Simulation summary

formula & symmetry & system & method & remark & formation energy per atom [eV per atom] & experiment \\
\hline
ordered Ge₁.₅Si₁.₅N₄ & R3 & - & DFT (LDA) & doubtful: it includes the strain energy of another functional's geometry & -0.85 & - \\
indium monosulfide (InS) & P6₃mc & - & DFT-PBEsol & - & -0.30 & InS (Pnnm): formation enthalpy = -138.1 kJ/mol (298.15 K) \\
Mg₂CdZnSe₄ & P3m1 & - & PET-OMAD-S+D3(BJ) (machine-learned potential) & - & -0.84 & - \\
CuVTiO4 & C2/m & - & PBE+U & - & -2.49 & - \\
PbZnSSe & R3m & - & DFT-PBEsol & - & -0.46 & - \\
Zn₇S₅Se₂ & I4̄m2 & - & SevenNet-l3i5+D3(BJ) (machine-learned potential) & - & -0.81 & - \\
Co3Ni2Si10 & C2/m & - & DFT-PBEsol & doubtful: it includes the strain energy of another functional's geometry & -0.54 & - \\
NiTi2 & Fm-3m & - & DFT-PBEsol & - & 0.06 & NiTi2 (cubic, Fd-3m): formation enthalpy = -80.8 kJ/mol (298 K) \\
PbGa₅P₄ & R3m & - & SevenNet-0 (machine-learned potential) & - & -0.27 & - \\
TaSiCSn & Pmn2₁ & - & DFT (LDA) & doubtful: it includes the strain energy of another functional's geometry & 0.27 & - \\
Hf2RuN3 & P-3m1 & - & LAK & doubtful: it includes the strain energy of another functional's geometry & -1.12 & - \\
RuPd₂Ni₃Si₃ & Amm2 & - & SevenNet-l3i5 (machine-learned potential) & - & -0.63 & - \\
KNbO3 & Pm-3m & - & DFT-PBE & - & -2.55 & KNbO3 (orthorhombic perovskite, Amm2): formation enthalpy = -1336 kJ/mol (powder, 298 K, oxide melt solution calorimetry with thermochemical cycle) \\
ordered Ba₀.₅Sr₀.₅Ge₃ & Fm3̄m & - & PET-MAD-S 1.6 (machine-learned potential) & - & -0.02 & - \\
TiV₂NbO₈ & Cmm2 & - & BLYP & doubtful: it includes the strain energy of another functional's geometry & -2.80 & - \\
Co₄HfZrSi₄ & C2/m & - & rSCAN & doubtful: it includes the strain energy of another functional's geometry & -0.75 & - \\
Ga6N3AsP2 & P31m & - & PET-OMat-S (machine-learned potential) & - & -0.16 & - \\
Rb₄VS₄ & P4̄3m & - & MACE-MPA-0 (machine-learned potential) & - & -1.05 & - \\
CaMn₂O₄ & C2/c & - & DFT-PBE & - & -2.04 & - \\
ordered InP₀.₈As₀.₂ & Imm2 & - & DFT-PBE & - & -0.24 & - \\
TaSi₃C₄ & P3m1 & - & DFT-PBEsol & - & -0.04 & - \\
Cu₃Ni₃In₂Sb₂ & Pmm2 & - & LAK & doubtful: it includes the strain energy of another functional's geometry & 0.06 & - \\
Al2PAs & P-4m2 & - & PET-OMAD-S (machine-learned potential) & - & -0.49 & - \\
Sr₂HfZrO₆ & Fm3̄m & - & DFT-PBEsol & - & -3.42 & - \\
Fe₂PdNiB₄ & Pm & - & DFT (LDA) & - & -0.32 & - \\
MgZnO2 & Pmm2 & Pmm2 order & DFT-PBEsol & - & -2.08 & - \\
InCuO & Cmme & - & DFT-PBE & doubtful: it includes the strain energy of another functional's geometry & -0.46 & - \\
ordered Ga₀.₅Al₁.₅O₃ & R32 & - & DFT (LDA) & doubtful: it includes the strain energy of another functional's geometry & -3.05 & - \\
GST124 (GeSb₂Te₄) & R3m & - & MACE-MPA-0 (machine-learned potential) & doubtful: it includes the strain energy of another functional's geometry & -0.14 & GeSb2Te4 (phase not stated): formation enthalpy = -0.136 eV/atom \\
Cd₇Al & P4/mmm & - & PET-OMat-S (machine-learned potential) & - & 0.06 & - \\
ordered Ge₀.₁Si₀.₉ & R3m & - & DFT-r2SCAN & doubtful: it includes the strain energy of another functional's geometry & 0.01 & - \\
Ba₄P₂FCl & C2/m & - & PET-MAD-S 1.6 (machine-learned potential) & - & -2.12 & - \\